- rhombohedral InAlAsSb in R3m, (0001) biaxial strain, ε = -1.2%: DFT (PBE) lattice constant a 4.344 Å, lattice constant c 21.54 Å, density 4.790 g/cm³, mean distance to the nearest neighbour 2.575 Å, shortest distance from Al to its first shell of neighbours 2.477 Å, longest distance from Al to its first shell of neighbours 2.673 Å
- Ga$_{6}$Se$_{5}$S, free-standing 2D crystal: HSE06@PBE (remark: doubtful) electron affinity 3.7 eV
- ilmenite TiFeO$_{3}$, (0001) biaxial strain, ε = +1.2%: DFT (PBE) volume 11 Å³ per atom; vs observed: unstrained TiFeO3 (R-3): volume = 10.53 Å³/atom (diffraction)
- BaCaHf2O6 in Pm, +2.25% uniaxial strain along [010]: PET-MAD-S 1.6 (machine-learned potential) volume 14 Å³ per atom
- trigonal Bi$_{2}$SbTe$_{3}$ in P3m1, (0001) biaxial strain, ε = +1%: PBE0@PBE (remark: doubtful: the step to a band edge, which was taken from another method's bands, may not hold here) computed smallest direct gap 0.531 eV
- CdI2-type HfS$_{2}$, +1.12% [1$\bar{1}$00]/[0001] shear strain: PBE0 computed band gap 2.5 eV; vs observed: unstrained HfS2 (P-3m1): band gap = 1.96 eV
- WMoTe$_{4}$, free-standing 2D crystal: LAK ionization energy 4.7 eV
- trigonal Tl$_{2}$Cr$_{4}$O$_{9}$ in P$\bar{3}$c1: PBE+U volume 12 Å³ per atom
- orthorhombic WFe$_{2}$B$_{3}$ in Cmcm: SevenNet-l3i5 (machine-learned potential) bulk modulus 249 GPa
- In5GaSe6, sheet: r²SCAN+rVV10 (remark: doubtful) electron affinity 4.2 eV
- tetragonal SrRu$_{2}$As$_{2}$ in I4/mmm, under uniaxial strain of -2% in the [100] direction: DFT (PBEsol) volume 19 Å³ per atom
- orthorhombic HfSiO$_{4}$ in Cmmm, external pressure of 3 GPa: DFT (PBEsol) hole mass (harmonic mean over directions) 1.663 m_e
- Cu2Br3I in P-6m2: DFT (PBE) density of states within about 0.2 eV of the Fermi level 0.888 states/eV per atom
- In3Ga2P5 in I-4m2, -1.2% uniaxial strain along [100]: DFT (PBE) electron effective mass 0.06 electron masses
- trigonal CdMgTe$_{2}$ in P3m1: DFT (PBE) lowest optical phonon at the zone centre (negative if imaginary) 33.78 cm⁻¹
- orthorhombic Hf$_{4}$SiC in Imma: DFT (PBEsol) density of states within about 0.4 eV of the Fermi level 0.589 states/eV per atom
- tausonite (SrTiO$_{3}$), under uniaxial strain of -1.5% in the [111] direction: rSCAN hole mass (harmonic mean over directions) 1.181 m_e
- monoclinic SrNi$_{2}$S$_{3}$O$_{9}$ in P2$_{1}$: PBE+U volume 14 Å³ per atom
- Nb2S5 in I4/mmm: AM05 formation energy -0.5 eV per atom
- MoWS2Se2 in P3m1: MACE-MPA-0 (machine-learned potential) (remark: doubtful: it includes the strain energy of another functional's geometry) formation energy -0.7 eV per atom
- tetragonal Bi$_{2}$O$_{2}$S in I4/mmm, keeping the Bi$_{2}$O$_{2}$Se lattice: DFT (PBEsol) (remark: doubtful) hole mass (harmonic mean over directions) 0.682 m_e
- monoclinic Zr$_{2}$TiMoS$_{8}$ in P2/m: DFT-LDA density of states within about 0.4 eV of the Fermi level 0.410 states/eV per atom
- tetragonal SiWO$_{5}$ in I4mm, external pressure of 10 GPa: DFT (PBEsol) lattice constant a 4.884 Å, lattice constant c 8.196 Å, density 4.959 g/cm³, mean distance to the nearest neighbour 1.689 Å, shortest distance from Si to its first shell of neighbours 1.664 Å, longest distance from Si to its first shell of neighbours 1.687 Å
- In5Ga2N7 in R3m: DFT (PBEsol) volume 14 Å³ per atom
- hexagonal CdTe, (0001) biaxial strain, ε = +1%: SevenNet-0 (machine-learned potential) energy relative to the unstrained cell 1.267 meV/atom, mean in-plane stress, positive in tension 0.554 GPa
- tetragonal Li$_{2}$Cu$_{4}$BiAsO$_{8}$ in P4mm, keeping the Li$_{2}$Pd$_{4}$BiAsO$_{8}$ lattice: DFT (PBE) computed band gap 0.0 eV
- In3GaAlP5 in Imm2, +1.8% shear strain between [100] and [010]: AM05 electron effective mass 0.12 electron masses
- rock-salt AgCl in Fm$\bar{3}$m, external pressure of 2 GPa: DFT (r2SCAN) hole mass (harmonic mean over directions) 0.679 m_e, melting point 667.5 K; vs observed: AgCl (face centered cubic, Fm-3m) at ambient pressure: melting point = 455 °C
- BiSb$_{5}$Te$_{9}$, free-standing 2D crystal, uniaxially strained in-plane by +2%, normal to a shortest lattice vector: LAK electron effective mass 0.11 electron masses
- trigonal HfSnS$_{4}$ in P$\bar{3}$m1, under uniaxial strain of +1.6% in the [11$\bar{2}$0] direction: PET-OMAD-S+D3(BJ) (machine-learned potential) volume 21 Å³ per atom
- orthorhombic Ge$_{2}$SiC in Pmm2, under uniaxial strain of -1% in the [010] direction: DFT (PBE) longest distance from Ge to its first shell of neighbours 2.514 Å, mean transverse strain 0.244 %
- tetragonal SrMn$_{2}$BiO$_{6}$ in I4mm: DFT (r2SCAN) density of states within about 0.2 eV of the Fermi level 0.110 states/eV per atom, spin polarisation near the Fermi level 100 %, largest spin moment on one atom 2.946 μB